DFT results

CsGeB3O7 (Pna2_1, #33), with r2SCAN cell and atomic positions by LC-ωPBE → theoretical energy gap 12.48 eV [experiment: band gap 5.76 eV]
CdTbCsSe3 (Cmcm, #63), cell and ions relaxed in r2SCAN+rVV10 by r2SCANh (remark: 4f levels left out) → theoretical energy gap 3.20 eV [experiment: band gap 2.67 eV (single crystal, (010) face)]
InBa3S4Cl (I4/mcm, #140), cell and ions relaxed in r2SCAN+rVV10 by G0W0@r2SCAN → theoretical energy gap 4.55 eV
jacobsite (Fe2MnO4), geometry optimized at the r²SCAN+U level by r2SCAN0 → theoretical energy gap 2.94 eV [experiment: Fe2MnO4 (Fd-3m): band gap 1.5 eV (nanostructure, 6 nm, diffuse reflectance)]
antifluorite Li2O by r2SCAN → theoretical energy gap 5.74 eV [experiment: band gap 8.0 eV (single crystal)]
orthorhombic SiSe2, cell and ions relaxed in r2SCAN+rVV10 by CAM-B3LYP → theoretical energy gap 5.43 eV [experiment: SiSe2 (phase not stated): band gap 2.4 eV]
Sn2SrSe4 (Fdd2, #43) by HSE06 (remark: it relaxed far from the starting structure) → theoretical energy gap 2.05 eV
CrSc3O6 (R-3, #148) by revPBE → theoretical energy gap 2.13 eV
RbPb2Br5 (I4/mcm) by r2SCAN+rVV10 → theoretical energy gap 3.35 eV [experiment: optical gap 3.36 eV (tetragonal (NH4)Pb2Br5 type, powder, 300 K, diffuse reflectance UV-Vis)]
rock-salt BaS (Fm-3m, #225) by r2SCANh → theoretical energy gap 3.15 eV [experiment: band gap 4.0 eV]
ZrSe3 (P2_1/m, #11), cell and ions relaxed in r2SCAN+rVV10 by G0W0@r2SCAN, plus r2SCAN's shift by spin-orbit coupling → theoretical energy gap 1.22 eV [experiment: band gap 1.1 eV (single crystal, 295 K, optical absorption)]
pyrite-type OsS2 (Pa-3), on the r2SCAN structure by QSGW → theoretical energy gap 0.97 eV [experiment: optical gap 2.0 eV (pyrite, polycrystal)]
rock-salt AgF (Fm-3m) by r2SCAN+D3 → theoretical energy gap 0.00 eV [experiment: band gap 2.8 eV]
MnPSe3 (R-3, #148), cell and ions relaxed in r2SCAN+rVV10 by mTASK → theoretical energy gap 2.51 eV [experiment: band gap 2.5 eV]
AgCs2F4 (Cmce, #64), with r2SCAN cell and atomic positions by B3LYP → theoretical energy gap 2.54 eV [experiment: AgCs2F4 (phase not stated): optical gap 2.2 eV (charge-transfer absorption, optical absorption)]
Li2ZnSnSe4 (Pc), on the r2SCAN structure by PBE0 → theoretical energy gap 3.23 eV [experiment: band gap 2.0 eV (powder, diffuse reflectance)]